First-principles data

Within HSE, W substituting for Mo (site 1 of 2) in alpha-NiMoO4 [C2/m] (1 in 4) is found to have a lattice parameter a of 9.605 Å, a b of 8.781 Å, a c-axis length of 7.654 Å, an average distance from the impurity site to the 4 nearest atoms of 1.818 Å and a relative variation of the volume per atom of 0.212 %.
AlGaBN3 [Cmc21] was studied in r²SCAN, where its lattice parameter a equals 2.947 Å, its b equals 15.44 Å and its c-axis length equals 4.800 Å.
As substituting for Si (site 3 of 5) in Nb4Ti4Si5Ge3 [Pm] (site fraction 1/10) was studied in r²SCAN, where its lattice parameter a equals 8.944 Å, its b equals 3.559 Å, its c-axis length equals 8.907 Å and its relative variation of the volume per atom equals 1.184 %.
Vanadium substituting for Ta in intermetallic Ta2RhAl3 [P63/mmc] (site fraction 1/12) was studied in r²SCAN, where its lattice parameter a equals 5.141 Å, its c-axis length equals 7.933 Å, its average distance from the impurity site to the 16 nearest atoms equals 2.980 Å and its relative variation of the volume per atom equals -0.510 %.
Ti substituting for P in Pb3Mg3P2TeO14 [P321] (site fraction 1/4) was studied in r²SCAN, where its lattice parameter a equals 8.397 Å, its c-axis length equals 5.211 Å, its average distance from the impurity site to the 4 nearest atoms equals 1.817 Å and its relative variation of the volume per atom equals -0.230 %.
Within r²SCAN, In substituting for Sr (10-fold site) in palmierite-type V2Sr3O8 (site fraction 1/6) is found to have a lattice parameter a of 5.615 Å, a c-axis length of 19.85 Å, an average distance from the impurity site to the 10 nearest atoms of 2.705 Å and a relative variation of the volume per atom of -1.124 %.
Within r²SCAN, Mn substituting for Nb in Nb2C [P-3m1] (1 in 18) is found to have a lattice parameter a of 3.123 Å, a c-axis length of 4.960 Å, an average distance from the impurity site to the 3 nearest atoms of 2.167 Å and a relative variation of the volume per atom of -1.063 %.
Sc substituting for Ni in lanthanum nickel oxide LaNiO3 [R-3c] (12.5% Sc-doped) was studied in r²SCAN, where its lattice parameter a equals 5.496 Å, its c-axis length equals 13.17 Å, its average distance from the impurity site to the 6 nearest atoms equals 2.041 Å and its relative variation of the volume per atom equals 1.969 %.
La substituting for Sr in SrCuO2 [Cmcm] (1 in 8) was studied in r²SCAN, where its lattice parameter a equals 3.584 Å, its b equals 16.11 Å, its c-axis length equals 3.962 Å, its average distance from the impurity site to the 7 nearest atoms equals 2.536 Å and its relative variation of the volume per atom equals 0.301 %.
A (110) film of LuCd (about 13 Å thick) was studied in GGA-PBEsol, where its lattice parameter a equals 3.609 Å, its b equals 5.104 Å, its mean distance to the closest neighbouring atom equals 3.110 Å and its height difference Δz between the highest and lowest atoms equals 10.21 Å.
Zn substituting for Ni in intermetallic WNiAl2 [Fm-3m] (site fraction 1/8) was studied in r²SCAN, where its lattice parameter a equals 6.033 Å, its average distance from the impurity site to the 8 nearest atoms equals 2.697 Å and its relative variation of the volume per atom equals 1.011 %.
Within rVV10, MnSbTe [P3m1] is found to have a lattice parameter a of 3.866 Å, a c-axis length of 5.906 Å, a ρ of 6.610 g cm⁻³, a mean distance to the closest neighbouring atom of 2.693 Å and an avg. interlayer spacing of 5.906 Å.
cubic Laves phase Co2Nb was studied in r²SCAN, where its lattice parameter a equals 6.672 Å. When it is measured, a = 6.778 Å (293 K, X-ray powder diffraction with Si internal standard).
Within r²SCAN, In substituting for Mg (next to 4 Se) in CdMgSSe [P3m1] (site fraction 1/8) is found to have a lattice parameter a of 4.214 Å, a c-axis length of 13.67 Å, an average distance from the impurity site to the 4 nearest atoms of 2.699 Å and a relative variation of the volume per atom of 1.783 %.
Within r²SCAN, S substituting for N in MoN [P3m1] (1 in 18) is found to have a lattice parameter a of 2.888 Å, a c-axis length of 2.861 Å, an average distance from the impurity site to the 6 nearest atoms of 2.323 Å and a relative variation of the volume per atom of 2.574 %.
Within GGA-PBEsol, Zr substituting for Y (6-fold site) in magnesium yttrium oxide MgY2O4 [Imma] (site fraction 1/8) is found to have a lattice parameter a of 6.498 Å, a b of 6.572 Å, a c-axis length of 8.952 Å, an average distance from the impurity site to the 6 nearest atoms of 2.133 Å and a relative variation of the volume per atom of -1.213 %.